KScO2 (R-3m): theory against experiment

Lattice constant a. Calculations give 3.169 Å with LDA, 3.24 Å with PBE and 3.206 Å with PBEsol. Experiment gives 3.22 Å (α-NaFeO2 type, powder).

Density. Calculations give 3.52 g/cm³ with HSE06, 3.44 g/cm³ with PBE, 3.704 g/cm³ with LDA, 3.568 g/cm³ with PBEsol, 3.53 g/cm³ with r2SCAN and 3.57 g/cm³ with r2SCAN+rVV10. Experiment gives 3.46 g/cm³ (α-NaFeO2 type, powder).

Lattice constant c. Calculations give 18.2 Å with PBEsol, 17.94 Å with LDA and 18.43 Å with PBE. Experiment gives 18.3 Å (powder, X-ray diffraction).